cubic Cr5 Cu1 Se8 [F$\bar{4}$3m], (001) biaxial strain, ε = -1.2%
functional: r2SCAN-L
magnetic moment per atom: 1.07 μB/atom

tetragonal Ni9 Sb2 Zn1 [P4/mmm]
functional: DFT-r2SCAN
magnetic moment per atom: 0.08 μB/atom

Mg2CrTaN4 [P2/m], -0.75% uniaxial strain along [100]
functional: DFT-HSE06
magnetic moment per atom: 0.00 μB/atom

orthorhombic Dy1 Ni1 Ru1 [Imma], (100) biaxial strain, ε = -2.4%
functional: DFT-PBEsol
remark: doubtful: the cells may be in different spin or electronic states, so their differences needn't come from the stated change
magnetic moment per atom: 1.63 μB/atom

orthorhombic Co1 Pd5 [Cmmm]
functional: BLYP
magnetic moment per atom: 0.60 μB/atom

SnTaVS6 [P312]
functional: HSE06+D3(BJ)
magnetic moment per atom: 0.22 μB/atom

NbCo2 [P63/mmc], -1.5% uniaxial strain along [0001]
functional: WC
magnetic moment per atom: 0.26 μB/atom

tetragonal Co5 Fe4 [I4/mmm]
functional: DFT-r2SCAN
magnetic moment per atom: 2.31 μB/atom

orthorhombic Al1 Fe2 Ge1 [Fmm2], FM spin arrangement
functional: DFT-PBEsol
remark: doubtful
magnetic moment per atom: 0.03 μB/atom

orthorhombic ordered Ta$_{0.5}$Nb$_{0.5}$Co$_3$ [Pmm2]
functional: DFT-PBEsol
magnetic moment per atom: 0.38 μB/atom

Heusler FeCo$_2$Ge
functional: SOGGA
magnetic moment per atom: 1.35 μB/atom
measured: net moment = 1.44 μB/atom

rhombohedral F6 Mo1 Sr1 [R$\bar{3}$m]
functional: DFT-PBEsol
magnetic moment per atom: 0.25 μB/atom

orthorhombic Al3 Fe5 [Cmmm], [001] axis strained by +1.5%, remaining dimensions unchanged
functional: DFT (LDA)
magnetic moment per atom: 0.40 μB/atom

tetragonal La1 Mn1 N1 Si1 [P4/nmm], -2.4% uniaxial deformation along [001]
functional: DFT (LDA)
magnetic moment per atom: 0.27 μB/atom

tetragonal Bi2 Fe1 O6 Sc1 [P4/mmm], lattice fixed to that of Bi$_2$FeAlO$_6$
functional: OFR2
magnetic moment per atom: 0.10 μB/atom

tetragonal Au2 Co1 Ni2 [I4mm], lattice fixed to that of CoPd$_2$Ni$_2$
functional: HSE12
magnetic moment per atom: 0.79 μB/atom

MnIn2SnO6 [R3], +3% biaxial strain in the (10-10) plane, other dimensions held
functional: DFT-PBEsol
magnetic moment per atom: 0.49 μB/atom

tetragonal Cu4 Ti3 [I4/mmm]
functional: BEEF-vdW
magnetic moment per atom: 0.06 μB/atom

Pt3Ni [P4/mmm], -0.8% uniaxial strain along [001]
functional: MS-B86bl
magnetic moment per atom: 0.46 μB/atom

orthorhombic Co1 Cu5 Pd3 [Imm2]
functional: DFT-r2SCAN
magnetic moment per atom: 0.28 μB/atom

tetragonal Fe1 Nb2 Ni9 [P4/mmm]
functional: r2SCAN+rVV10
magnetic moment per atom: 0.40 μB/atom

tetragonal Co2 Ni1 Ti1 [P4/mmm], lattice fixed to that of TiRhCo$_2$
functional: AM05
magnetic moment per atom: 0.44 μB/atom

NaNiF3 [Pm-3m]
functional: DFT-PBEsol
magnetic moment per atom: 0.00 μB/atom
measured: NaNiF3 (phase not stated): saturation moment per atom = 0.0118 μB (in a saturating field, 77 K, weak ferromagnetic moment of canted antiferromagnet)

hexagonal Co1 In2 Sn1 [P6$_3$/mmc]
functional: WC
magnetic moment per atom: 0.18 μB/atom